First-principles data

Calculations on δ-Pd2Al3 (P-3m1) with r²SCAN yield a ρ_calc of 6.141 g/cm3, a mean nearest-neighbor separation of 2.534 angstrom, a lattice constant a of 4.210 angstrom, a cell parameter along the c axis of 5.175 angstrom and an average of the 11 shortest interatomic distances from the Pd site of 2.687 angstrom. In the lab, it shows a density of 6.132 g/cm³ (X-ray) and a = 4.227, c = 5.167 Å.
Calculations on Pb3SnCs4Br12 (Im-3m) with MACE-MPA-0 (machine-learned potential) yield an enthalpy of formation of -1.44 eV/atom.
With PET-MAD-S 1.6+D3(BJ) (machine-learned potential), we obtain for MoWSe3Te (P3m1) (biaxial ε_∥ = +1%, (0001) plane) a volume of 22.2 A^3/atom.
With HSE06@PBE, we obtain for BaPI (Cc) (biaxial ε_∥ = +1.2%, (100) plane) a computed energy band gap of 0.93 eV.